Calculations on Hf2 Rh3 [I4/mmm] with PET-OMAD-S (machine-learned potential) yield a volume of 16.3 Å³/atom.
Calculations on TiNbCo4 [F-43m] (1 + 1 superlattice) with DFT-PBEsol yield a volume of 12.0 Å³/atom.
Calculations on Co1 Ni1 [P4/nmm] (4 + 4 superlattice) with DFT-PBEsol yield a volume of 10.4 Å³/atom.
Calculations on ordered Mg0.5Cd0.5Te0.5Se0.5 [P4/mmm] (3 + 3 superlattice) with PET-OMAD-S (machine-learned potential) yield a volume of 24.1 Å³/atom.
With DFT-PBEsol, we obtain for N1 Ti2 Zn1 [R-3m] a volume of 12.7 Å³/atom.
With PET-MAD-S 1.6 (machine-learned potential), we obtain for HfSnPb [Amm2] (1 + 1 superlattice) a volume of 23.9 Å³/atom.
Calculations on Ba2 Ga1 Nb1 O6 [Fm-3m] with N12 yield a volume of 12.8 Å³/atom.
Calculations on ordered CsBa0.5Sr0.5Sb [Pccm] (1 + 1 superlattice) with PET-OMAD-S (machine-learned potential) yield a volume of 48.4 Å³/atom.
With PET-OMat-S (machine-learned potential), we obtain for A15 W3Si [Pm-3n] a volume of 15.1 Å³/atom.
Calculations on Cr1 Ir1 Ni1 [P21/m] with DFT-r2SCAN yield a volume of 12.0 Å³/atom.
Calculations on Hf1 In1 Mg1 Zr1 [Pmmm] (2 + 2 superlattice) with DFT-PBEsol yield a volume of 20.9 Å³/atom.
Calculations on AlB2-type niobium diboride with PET-OMAD-S (machine-learned potential) yield a volume of 9.1 Å³/atom.
Calculations on ordered ZnSi0.5Ge0.5P2 [Pm] (1 + 1 superlattice) with MACE-MPA-0 (machine-learned potential) yield a volume of 20.1 Å³/atom.
With DFT-HSE06, we obtain for gallium vanadate [I-4] a volume of 20.8 Å³/atom.
With DFT-PBEsol, we obtain for Ge1 Sc1 Ti1 [P4/nmm] a volume of 18.0 Å³/atom.
With DFT-PBEsol, we obtain for Mo3 Ta1 [Immm] a volume of 15.8 Å³/atom.
With DFT-r2SCAN, we obtain for MoCrNi [Imma] a volume of 12.4 Å³/atom.
Calculations on Zr8Rh2CuAg [Pmma] (2 + 2 superlattice) with PET-OMAD-S (machine-learned potential) yield a volume of 19.1 Å³/atom.
With DFT-r2SCAN, we obtain for Ba1 Mg1 Sr2 [P4mm] a volume of 49.4 Å³/atom.
Calculations on cubic SrTiO3 [Pm-3m] with SOGGA yield a volume of 11.8 Å³/atom. Experiment gives it a volume of 11.85 Å³/atom (diffraction).
With MACE-MPA-0 (machine-learned potential), we obtain for MnFeCo2Ge2 [P21/c] (2 + 2 superlattice) a volume of 12.7 Å³/atom.
Calculations on C1 Mo1 N1 Nb1 [P-6m2] (4 + 4 superlattice) with TM yield a volume of 10.7 Å³/atom.
Calculations on Sr2Pt6BC [P4mm] (1 + 1 superlattice) with PET-OMAD-S (machine-learned potential) yield a volume of 16.0 Å³/atom.
Calculations on Ge1 Mn1 Nd1 [P4/nmm] with PET-OMat-S (machine-learned potential) (remark: not the ground state) yield a volume of 20.7 Å³/atom.